PET-OMat-S (machine-learned potential) run on Na2NiCoAs2 (#115), (110) biaxial strain, ε = -0.75% finished: cell volume per atom = 17.9 Å³/atom
GFN1-xTB (tight binding) run on α-Ga2O3 (#167) finished: cell volume per atom = 10.4 Å³/atom; vs experiment: Ga2O3 (C2/m): volume = 10.44 Å³/atom (273 K, diffraction)
PBEsol run on La2CrNiO6 (R-3) finished: cell volume per atom = 11.4 Å³/atom
PBE run on In2GaAlAs4 (Pmm2) finished: cell volume per atom = 26.5 Å³/atom